First-principles data

BaXeF8 in P422, no. 89; hybrid DFT (HSE06); V/N 15.0 Å3/atom
HgMo3Te3 in P63/m, no. 176; DFT (r2SCAN); V/N 28.2 Å3/atom
Cr4ZnSiB4 in Cmmm; DFT (r2SCAN); V/N 9.1 Å3/atom
CaFeO3 in P-1, no. 2; r2SCAN+U; V/N 12.0 Å3/atom
KSbS2 in C2/c, no. 15; DFT (r2SCAN); V/N 29.8 Å3/atom
BaTiOF4 in Pbcm, no. 57; DFT (r2SCAN); V/N 14.0 Å3/atom; vs lab value: volume = 14.02 Å³/atom (diffraction)
Mn3Ni8Cu2Ga3 in P4/mmm, no. 123; DFT (r2SCAN); V/N 11.7 Å3/atom
CsSrBi in Pnma; r2SCAN+rVV10; V/N 45.3 Å3/atom
HfGeS in P4/nmm, no. 129; DFT (PBE); V/N 17.6 Å3/atom; vs lab value: volume = 17.25 Å³/atom (diffraction)
V4C2N in P21/m; DFT (r2SCAN); V/N 9.8 Å3/atom
Gd2Al7 in Imma; DFT (r2SCAN); V/N 19.2 Å3/atom
UO2Cl2 in Pnma, no. 62; DFT (PBE); V/N 22.7 Å3/atom; vs lab value: volume = 20.99 Å³/atom (diffraction)